Simulation summary

Al4CoSc5 (P4/mmm, #123) by r²SCAN → mean Bader basin volume (Sc) 12.2 Å³, mean Bader basin volume (Co) 22.1 Å³, mean Bader basin volume (Al) 25.6 Å³
PmScB2O6 (R-3, #148) by r²SCAN → energy of formation -3.28 eV per atom
CdCs2H4 (Pnma, #62) by r²SCAN → electrons per atom (filled shells, Cs 5p) 6.0, band centre from the valence band top (filled shells, Cs 5p) -7.55 eV, electrons per atom (filled shells, Cd 4d) 10, band centre from the valence band top (filled shells, Cd 4d) -6.57 eV, electrons per atom (filled shells, H 1s) 1.6, band centre from the valence band top (filled shells, H 1s) -0.89 eV
AlGaPt2La (P4/nmm, #129) by r²SCAN → states at the Fermi level 0.62 per eV per atom
RbGeClF2 (P21/m, #11) by r2SCAN+rVV10 shifted to the HSE06 gap → refractive index at 589 nm (perpendicular to the ab plane) 1.61, refractive index at 589 nm (along b) 1.69, refractive index at 589 nm (along a) 1.94
C8H10CdK2N2 (C2/c, #15) by r2SCAN+SOC → r2SCAN gap with the coupling 5.26 eV
BaMgBe2(BO3)2F2 (P-3c1) by r²SCAN → electron mass (in the ab plane) 0.56 m_e, electron mass (along c) 0.52 m_e
Ag2Fr3F6 (I4/mmm, #139) by HSE06 → sizes of the largest moments within atomic spheres (Ag) 0.27 μB
ScAgSrSe3 (Pnma, #62) by r2SCAN shifted to the HSE06 gap → computed onset above band gap 0.50 eV, onset of direct absorption at 10 per μm 2.85 eV, direct absorption at 589 nm 0.83 per μm, efficiency of an ideal solar cell 0.5 μm thick by direct absorption 17.4 %
BaK8Te6 (I-42m, #121) by r2SCAN+rVV10 → field gradient Vzz (K) 0.48 ×10²¹ V/m², field gradient's asymmetry (K) 0.47, quadrupole coupling size (K) 0.697 MHz, highest NQR line (K) 0.361 MHz, field gradient Vzz (Ba) 9.29 ×10²¹ V/m², field gradient's asymmetry (Ba) 0.00
Li4O3H3I (P21/m, #11) by r²SCAN → mean electron mass 0.49 electron masses
SnY4GeTe2 (I-4m2, #119) by HSE06 → computed band gap 0.00 eV
CoSbS2 (R-3m, #166) by r²SCAN → elastic constant (C11) 169 GPa, elastic constant (C12) 72.4 GPa, elastic constant (C13) 38.1 GPa, elastic constant (C33) 217 GPa, elastic constant (C44) 9.8 GPa, elastic constant (C14) 3.5 GPa
Mn4O7 (P-1) by r2SCAN+U shifted to the HSE06 gap → refractive index at 589 nm (at 40° from c) 3.05, refractive index at 589 nm (at 25° from b) 3.11, refractive index at 589 nm (at 46° from a) 3.57
CaBa2C6O6N6 (R-3, #148) by r²SCAN → electrons per atom (filled shells, Ba 5p) 6.0, band centre from the valence band top (filled shells, Ba 5p) -10.30 eV, electrons per atom (filled shells, C 2p) 1.8, band centre from the valence band top (filled shells, C 2p) -5.81 eV, electrons per atom (filled shells, O 2p) 4.9, band centre from the valence band top (filled shells, O 2p) -2.62 eV
ScLuS2Br2 (Pmm2, #25) by r²SCAN → r2SCAN gap without the coupling 2.49 eV
La3AgIn3Ge2 (P-62m) by r²SCAN (remark: metallic, and in good metals electrons carry most of the heat) → bulk over shear modulus 2.08, longitudinal sound speed 3.84 km/s, transverse sound speed 2.08 km/s, mean sound speed 2.32 km/s, Debye temperature 235 K, minimum lattice thermal conductivity 0.51 W/(m K)
Pt8Y (I4/mmm, #139) by r²SCAN → states at the Fermi level 1.07 per eV per atom
CoSO4F (P-1, #2) by GW (G0W0@r2SCAN) → computed least direct gap 1.93 eV, computed band gap with spin-orbit coupling 1.92 eV, quasiparticle weight at valence top 0.59, quasiparticle weight at conduction bottom 0.55
ZnCu3 (P63/mmc, #194) by r²SCAN → mean Bader charge (Cu) -0.08 e, mean Bader charge (Zn) 0.23 e
IrNiMg2O6 (P21/c, #14) by r2SCAN+U → net moment 0.10 μB per atom
WInSrBaO6 (C2/c, #15) by r2SCAN+U → bulk modulus 158 GPa
In3Zr2Sc3 (Immm, #71) by r²SCAN → volume 22.6 Å³ per atom
UCdCa2S6 (R3, #146) by r2SCAN+rVV10 → energy above hull 119 meV/atom, cohesive energy 4.61 eV/atom, density 4.25 g/cm³, formation energy with spin-orbit coupling -1.608 eV/atom
FeZnMg30O32 (P4/mmm, #123) by r2SCAN+U shifted to the HSE06 gap → onset of direct absorption at 1 per μm 5.95 eV, computed onset above band gap 2.21 eV, onset of direct absorption at 10 per μm 6.38 eV, direct absorption at 589 nm 0.00 per μm, efficiency of an ideal solar cell 0.5 μm thick by direct absorption 0.0 %
Mn4P3O12 (P-1, #2) by r2SCAN+U → volume 13.2 Å³ per atom
Al2CoO4 (P3m1, #156) by HSE06 → computed least direct gap 4.45 eV [observed: Al2CoO4 (Fd-3m): band gap = 3.9 eV (powder, nanostructure, diffuse reflectance)]
Al4IrFeY2 (Amm2, #38) by r²SCAN → states at the Fermi level per eV per atom of its element (Y 4d) 0.75, states at the Fermi level per eV per atom of its element (Fe 3d) 0.91, states at the Fermi level per eV per atom of its element (Ir 5d) 0.43, states at the Fermi level per eV per atom of its element (Al 3p) 0.37
C14H32Cl8Fe2N4O6 (P-1, #2) by r2SCAN+rVV10 → mean Bader charge (N) -1.08 e, mean Bader charge (H) 0.22 e, mean Bader charge (Fe) 1.70 e, mean Bader charge (C) 0.47 e, mean Bader charge (O) -1.24 e, mean Bader charge (Cl) -0.66 e
RhCoFe (I4mm, #107) by r²SCAN → permittivity at 633 nm (ε1) -3.5, permittivity at 633 nm (ε2) 25
C15H11N3O6 (P-1, #2) by r2SCAN+rVV10 → electrons per atom (filled shells, N 2p) 3.0, band centre from the valence band top (filled shells, N 2p) -6.57 eV
Ru2La7Ge2 (Imm2, #44) by r²SCAN → volume 28.5 Å³ per atom